Calculated properties

Calculations on Cd3 S1 Se3 Te1 Zn2 in Cm (-1% uniaxial strain along [010]) with PBEsol yield a cell volume per atom of 25.8 Å³/atom.
Calculations on Ir2 Rh1 Sc1 in P4/mmm with PBEsol yield a cell volume per atom of 14.7 Å³/atom.
Calculations on Co1 Mn1 Sn1 Ti1 in F-43m (-1.5% biaxial strain in the (001) plane) with r2SCAN yield a cell volume per atom of 13.4 Å³/atom.
With HISS, we obtain for Sc3Sb2 in R-3m a cell volume per atom of 25.7 Å³/atom.
With SevenNet-0+D3(BJ) (machine-learned potential), we obtain for H4 Si1 in I-43m a cell volume per atom of 11.1 Å³/atom.
Calculations on Ca1 P1 Pd1 in P6_3/mmc with r2SCAN+SOC yield a cell volume per atom of 19.9 Å³/atom.
With HSE06, we obtain for TaWNb2P4 in Fmm2 a cell volume per atom of 15.3 Å³/atom.
Calculations on Cl6 Cu1 Na2 Sn1 in R3 with PBEsol yield a cell volume per atom of 23.5 Å³/atom.
With r2SCAN, we obtain for Mg1 Ni2 Sc1 Y1 in I-4m2 a cell volume per atom of 18.9 Å³/atom.
With MACE-MPA-0+D3(BJ) (machine-learned potential), we obtain for chalcopyrite AgAlS2 in I-42d (at 1.5 GPa) a cell volume per atom of 20.4 Å³/atom. When AgAlS2 (I-42d) at ambient pressure is measured, the volume is 20.80 Å³/atom (diffraction).
With HSE06, we obtain for GaAlNSb in R3m a cell volume per atom of 18.2 Å³/atom.
Calculations on AgAl7 in P4/mmm with PBEsol yield a cell volume per atom of 16.3 Å³/atom.
Calculations on Cd2 Hg2 S5 Zn1 in R3m with Stillinger-Weber (force field) yield a cell volume per atom of 23.8 Å³/atom.
Calculations on Ge2 Hf1 Nb1 Ta2 in Cmcm with GAM yield a cell volume per atom of 17.7 Å³/atom.
With BEEF-vdW, we obtain for O2 S3 Sb2 Sr2 in C2/m (+2.4% biaxial strain in the (001) plane) a cell volume per atom of 23.6 Å³/atom.
Calculations on TeSe3O in P1 with r2SCAN yield a cell volume per atom of 27.7 Å³/atom.
Calculations on Zn2Cd2SSe2Te in Cm with HSE06 yield a cell volume per atom of 26.3 Å³/atom.
With PET-OMAD-S (machine-learned potential), we obtain for Al3 Nb2 Pt1 in Cmmm (+1% biaxial strain in the (001) plane) a cell volume per atom of 15.8 Å³/atom.
Calculations on GaAlP2 in P-4m2 (-0.8% biaxial strain in the (110) plane) with r2SCAN yield a cell volume per atom of 20.2 Å³/atom.
With TM, we obtain for rock-salt LaO (+3% biaxial strain in the (001) plane) a cell volume per atom of 17.7 Å³/atom.
Calculations on Al1 Cl4 Se1 Ta1 in C2 with PBEsol yield a cell volume per atom of 28.6 Å³/atom.
Calculations on Ba1 Bi2 Ca2 in P-3m1 with PET-OMAD-S (machine-learned potential) yield a cell volume per atom of 39.3 Å³/atom.
Calculations on rock-salt GaTe in Fm-3m (-1% uniaxial strain along [111]) with revTPSS yield a cell volume per atom of 24.5 Å³/atom. When unstrained GaTe (C2/m) is measured, the volume is 29.94 Å³/atom (diffraction).
Calculations on half-Heusler NbIrGe (-1.5% uniaxial strain along [111]) with r2SCAN yield a cell volume per atom of 17.8 Å³/atom. In experiments on unstrained NbIrGe (Pnma), the volume is 15.52 Å³/atom (diffraction).